First-principles data

DFT-PBEsol gives triclinic In5GaAl2O12 (space group P1, no. 1) a shear modulus (Hill average) of 72.44 GPa, a Young's modulus (Hill average) of 190.6 GPa, a highest zone-centre vibration of the computed cell of 690.4 cm⁻¹, an energy of mixing from In3AlO6 and Ga3AlO6 in the R-3 structure of 13.43 meV/atom, a Poisson's ratio (Hill average) of 0.316 and a longitudinal speed of sound in a polycrystal of 6.471 km/s.
MACE-MPA-0 (machine-learned potential) predicts that A15 triniobium tin (remark: without LO-TO splitting) has a highest zone-center phonon frequency of 148 cm-1.
DFT-PBEsol predicts that Ta3NbCo4Ge4 (space group P-43m) (+0.5% uniaxial strain along [110]) (remark: without LO-TO splitting) has a highest zone-center phonon frequency of 318 cm-1.
PET-OMat-S (machine-learned potential) gives orthorhombic SnSi2Ge (space group Imm2, no. 44) a formation energy of 0.13 eV/atom.
HISS predicts that rock-salt cadmium(II) oxide ((001) plane strained biaxially by -0.8%) (remark: without LO-TO splitting) has a highest zone-center phonon frequency of 281 cm-1. In experiments on unstrained CdO (rocksalt, Fm-3m), the highest zone-centre phonon is 262 cm⁻¹ (infrared measurements).
DFT-HSE06 gives tetragonal SrHfPd2 (space group P4/mmm, no. 123) a lowest optical phonon at the zone centre (negative if imaginary) of 57.46 cm⁻¹.
DFT-HSE06 gives tetragonal SrMo2Ge2C (space group P4/mmm, no. 123) a density of states within about 0.4 eV of the Fermi level of 0.288 states/eV per atom and a highest zone-centre vibration of the computed cell of 717.1 cm⁻¹.
SOGGA predicts that hexagonal Zr4SeS (space group P-6m2, no. 187) (remark: doubtful: the average over energy may be far from the value at the Fermi level itself, and can even change the other way) has a density of states within about 0.2 eV of the Fermi level of 0.528 states/eV per atom.
DFT-HSE06 predicts that tetragonal TaRhAu2 (space group P4/mmm, no. 123) (in the unit cell of TaRhNi2) has a density of states within about 0.2 eV of the Fermi level of 0.744 states/eV per atom and a mean Fermi velocity of 3.573 10⁵ m/s.
DFT (LDA) gives tetragonal Hf2ZrAg (space group P4/mmm, no. 123) a density of states within about 0.2 eV of the Fermi level of 0.675 states/eV per atom and a mean Fermi velocity of 3.450 10⁵ m/s.
HSE06+D3 gives orthorhombic S (sulphur) (space group Cmme, no. 67) (remark: without LO-TO splitting) a highest zone-center phonon frequency of 774 cm-1. In experiments on S (orthorhombic (rhombic), Fddd), the highest zone-centre phonon is 473 cm⁻¹ (polycrystal, 300 K, Raman-active Ag internal mode, Raman scattering).
SevenNet-l3i5 (machine-learned potential) predicts that orthorhombic Ba2PdO4 (space group Cmmm, no. 65) has a lowest optical phonon at the zone centre (negative if imaginary) of 66.85 cm⁻¹.
DFT (LDA) predicts that RuPt2AuAl2 (space group P-4m2) (on the lattice of RuPt2CuAl2) has a density of states within about 0.2 eV of the Fermi level of 0.625 states/eV per atom.
PET-MAD-S 1.6 (machine-learned potential) predicts that rhombohedral V2GaC (space group R-3m, no. 166) has a lowest optical phonon at the zone centre (negative if imaginary) of 133.8 cm⁻¹.
PET-OMAD-S+D3(BJ) (machine-learned potential) predicts that trigonal KLiBe2As2 (space group P-3m1, no. 164) (remark: doubtful: it relaxed to a cell whose proportions differ from the given one's by over 8%) has an elastic constant C44 of 33.48 GPa, a Poisson's ratio (Hill average) of 0.202, a longitudinal speed of sound in a polycrystal of 5.448 km/s, a transverse speed of sound in a polycrystal of 3.329 km/s and an elastic Debye temperature of 430.9 K.
DFT-r2SCAN gives triclinic Ca2V2O7 (calcium pyrovanadate) (space group P-1, no. 2) ((001) plane strained biaxially by +2%) (remark: without LO-TO splitting) a highest zone-center phonon frequency of 931 cm-1.
WC gives Sr2TiSnO6 (space group I4/m) a volume of 12.7 Å³/atom.
DFT-HSE06 predicts that tetragonal Zr3Cu2 (space group I4/mmm, no. 139) (under 4 GPa pressure) (remark: without LO-TO splitting) has a highest zone-center phonon frequency of 234 cm-1.
DFT-PBEsol predicts that monoclinic NiWB2 (space group Pm, no. 6) has a volume of 9.2 Å³/atom.
DFT-PBEsol predicts that tetragonal Zr2AuZn (space group I4/mmm, no. 139) has a lattice constant a of 4.214 Å, a lattice constant c of 8.245 Å, a density of 10.09 g/cm³ and a mean distance to the nearest neighbour of 2.948 Å.
r2SCAN+rVV10 gives cubic ReRhCoSi (space group F-43m, no. 216) a density of states within about 0.2 eV of the Fermi level of 0.644 states/eV per atom, a mean Fermi velocity of 3.431 10⁵ m/s, a spin polarisation near the Fermi level of -16.88 % and a largest spin moment on one atom of 1.907 μB.
PBEsol+SOC gives orthorhombic TaVPt6 (space group Cmmm, no. 65) a density of states within about 0.4 eV of the Fermi level of 0.726 states/eV per atom, a largest spin moment on one atom of 0.742 μB and a largest orbital moment on one atom, in size of 0.052 μB.
SevenNet-l3i5+D3(BJ) (machine-learned potential) predicts that LiHfNO (space group Pmmn) has a lowest optical phonon at the zone centre (negative if imaginary) of 84.50 cm⁻¹.
DFT-r2SCAN predicts that AlPS4 (space group I-4) (-3% biaxial strain in the (001) plane, other dimensions held) has an energy relative to the unstrained cell of 7.705 meV/atom and a mean in-plane stress, positive in tension of -1.855 GPa.